Calculated properties

We ran DFT (PBEsol) on NbTa2MoC4 (Cmm2, No. 35) and found that its average volume per atom is 11.1 A^3/atom.

When IrPt3Si4 (Pm, No. 6) (+2.4% (010) biaxial strain) is calculated with SCAN, the electronic density of states near the Fermi level (within about 0.2 eV) is 0.229 states/eV per atom.

We ran DFT (PBE) on BSc2N3 (P3m1, No. 156) and found that its me* is 1.19 m_e.

As measured, unstrained MgO (rock-salt, Fm-3m) has a band gap of 7.8 eV (approximate). We ran DFT (r2SCAN) on MgO (Fm-3m, No. 225) (+3% biaxial strain parallel to (001), zero out-of-plane strain) and found that its calculated band gap is 5.12 eV.

When RhGe (Pm-3m, No. 221) is calculated with DFT (r2SCAN), the electronic density of states near the Fermi level (within about 0.2 eV) is 1.111 states/eV per atom and the mean Fermi speed is 3.651 10⁵ m/s.

We ran PW91 on Y2ScInN4 (I-4m2) (+4.5% biaxial strain in the (001) plane, other dimensions held) (remark: doubtful) and found that its reciprocal of the direction-averaged inverse hole effective mass is 0.356 m_e.

Experimentally, unstrained YCrO3 (Pnma) has an ordered moment of 2.96 μB (for Cr, 4.2 K). When YCrO3 (Pnma) (+2% biaxial strain in the (100) plane) is calculated with PBE+U (remark: not the ground state), the highest spin moment of any atom is 2.808 μB.

We ran HSE06@PBE on MgCdZn2O4 (Pm, No. 6) and found that its calculated band gap is 2.40 eV.

In the lab, InP (zinc blende, F-43m) shows a highest zone-centre phonon of 305 cm⁻¹ (single crystal, 300 K, Raman scattering). When wurtzite InP (P63mc) is calculated with DFT (PBEsol) (remark: without LO-TO splitting), the top zone-centre optical mode is 326 cm^-1.

We ran DFT (PBEsol) on K3NaS2O8 (P-3m1) (remark: without LO-TO splitting) and found that its top zone-centre optical mode is 1159 cm^-1.

When Ge13Si3 (Cm) (-1.5% uniaxial strain along [010]) is calculated with Tersoff (force field), the average volume per atom is 21.9 A^3/atom.

When KNaH2S2 (Pm, No. 6) (-0.5% (001) biaxial strain) is calculated with DFT (r2SCAN), the average volume per atom is 20.3 A^3/atom.

Measurements on LaHfNO2 (Pnma) find a band gap of 3.35 eV. We ran optB88-vdW on LaHfNO2 (I212121, No. 24) and found that its calculated smallest direct gap is 2.629 eV.

When Li6CoMnN4 (I222, No. 23) is calculated with PET-OMat-S (machine-learned potential), the average volume per atom is 9.0 A^3/atom.

When Sc5PtSb3 (P63/mcm, No. 193) (+3% (0001) biaxial strain) is calculated with DFT (PBE), the average volume per atom is 22.7 A^3/atom.

When Ca4HfN4 (P-1) (-1% biaxial strain in the (100) plane) is calculated with PET-OMat-S (machine-learned potential), the average volume per atom is 16.9 A^3/atom.

We ran MACE-MPA-0 (machine-learned potential) on Cd5Zn2SSe6 (R3m, No. 160) (+4.5% biaxial strain parallel to (10-10), zero out-of-plane strain) and found that its strain energy is 33.09 meV/atom and its mean in-plane normal stress in the tension-positive convention is 3.874 GPa.

We ran PET-OMAD-S (machine-learned potential) on TiSi3C4 (Cm) and found that its average volume per atom is 10.1 A^3/atom.

When SrAl2Si2 (P-3m1, No. 164) is calculated with SCAN, the average volume per atom is 22.5 A^3/atom.

When In2Ge4O11 (P-1) is calculated with rev-vdW-DF2, the me* is 0.31 m_e.

When Ta (Im-3m) is measured, the bulk modulus is 196.3 GPa (bcc, polycrystal, 298 K). We ran DFT (PBE) on Ta (Im-3m, No. 229) and found that its bulk modulus is 196 GPa.

When MnCoNi6 (P4/mmm, No. 123) (-1.6% (001) biaxial strain) is calculated with optB88-vdW, the DOS at EF is 1.238 states/eV per atom, the spin polarization near EF is -61.08 % and the highest spin moment of any atom is 3.183 μB.

When an ultrathin sheet of CdSn3O4 is calculated with DFT (r2SCAN), the calculated band gap is 2.09 eV.

We ran MACE-MPA-0 (machine-learned potential) on Cr2WAlN4 (P3m1, No. 156) and found that its E_form is -0.55 eV per atom.

We ran DFT (PBE) on Mg2Cd2S3Se (Cmmm, No. 65) (+2% (010) biaxial strain) and found that its average volume per atom is 20.7 A^3/atom.

When NaSr3BiO6 (R-3c, No. 167) (+2.4% strain applied along the [1-100] axis) is calculated with DFT (PBE) (remark: doubtful), the reciprocal of the direction-averaged inverse hole effective mass is 2.410 m_e.

When Ba2TiTaO6 (P4/mmm) (+2.4% uniaxial strain along [001]) is calculated with revPBE, the electronic density of states near the Fermi level (within about 0.2 eV) is 0.268 states/eV per atom, the strain energy is 4.828 meV/atom and the longitudinal stress in uniaxial tension (+) or compression (−) is 4.266 GPa.

We ran DFT (PBEsol) on K3Mo2OBr10 (I4/mmm, No. 139) and found that its density is 3.858 g/cc, its mean distance to the closest neighbouring atom is 2.587 Å, its length of lattice vector a is 7.300 Å, its unit-cell edge length c is 18.16 Å and its average first-shell bond length around the Mo site is 1.845 Å.

Experimentally, ZnSnAs2 (I-42d) has a volume of 25.04 Å³/atom (diffraction). When chalcopyrite ZnSnAs2 is calculated with DFT (PBEsol), the average volume per atom is 25.1 A^3/atom.

When an ultrathin sheet of AuCuO4F2 is calculated with DFT (PBE), the me* is 3.33 m_e.

When TiSnS3Se (P3m1, No. 156) is calculated with DFT (LDA), the average volume per atom is 20.3 A^3/atom.

We ran Stillinger-Weber (force field) on Zn4SSe2Te (Ama2, No. 40) and found that its average volume per atom is 23.5 A^3/atom.